We ran PBEsol+DMFT on β-Ti3Au (Pm-3n) and found that its calculated band gap is 0.00 eV. In experiments on it, the band gap is 0 eV (A15, a metal, no gap).

We ran SevenNet-0 (machine-learned potential) on RhY (P6$_{3}$/mmc, No. 194) and found that its volume is 22.9 Å³/atom. When RhY (Pm-3m) is measured, the volume is 19.77 Å³/atom (diffraction).

We ran PBEsol on FePt4Pd3 (I4/mmm) (remark: doubtful) and found that its net magnetic moment is 0.65 μB/atom.

When Hf2Ta2WRu (P4/mmm) (1 + 1 superlattice) is calculated with AM05, the density of states within about 0.4 eV of the Fermi level is 0.933 states/eV per atom.

When Zr2InGa (Cmmm) is calculated with MACE-MPA-0 (machine-learned potential), the formation energy is -0.39 eV/atom.

When CoRuIrMgC (Pmm2, No. 25) (4:4 superlattice) is calculated with HSE06 (remark: doubtful: it includes the strain energy of another functional's geometry), the formation energy is 0.02 eV/atom.

We ran r2SCAN on CuPdTe$_{2}$Se$_{2}$ (P2, No. 3) (2:2 superlattice) and found that its density is 7.340 g/cm³, its mean distance to the nearest neighbour is 2.548 Å, its lattice constant a is 5.012 Å, its lattice constant b is 7.713 Å, its lattice constant c is 6.834 Å and its β of the conventional cell is 92.97 °.

When W$_{2}$Ti$_{2}$C$_{3}$ (C2/m, No. 12) is calculated with r2SCAN, the volume is 11.3 Å³/atom.

We ran r2SCAN+SOC on La2Y2GePTe2 (Cmmm) (1 + 1 superlattice) and found that its density of states within about 0.4 eV of the Fermi level is 0.279 states/eV per atom.

When Ta4V2FeRu (P4/mmm) (2 + 2 superlattice) is calculated with PBEsol (remark: doubtful), the magnetocrystalline anisotropy (positive for an easy axis) is -0.041 meV/atom.

When ordered Sn$_{0.5}$Si$_{0.5}$O$_{2}$ (I4$_{1}$/a, No. 88) is calculated with LDA, the calculated band gap is 2.35 eV.

We ran r2SCAN+D3(BJ) on BaSrAt4 (P-3m1) (2 + 2 superlattice) and found that its volume is 51.8 Å³/atom.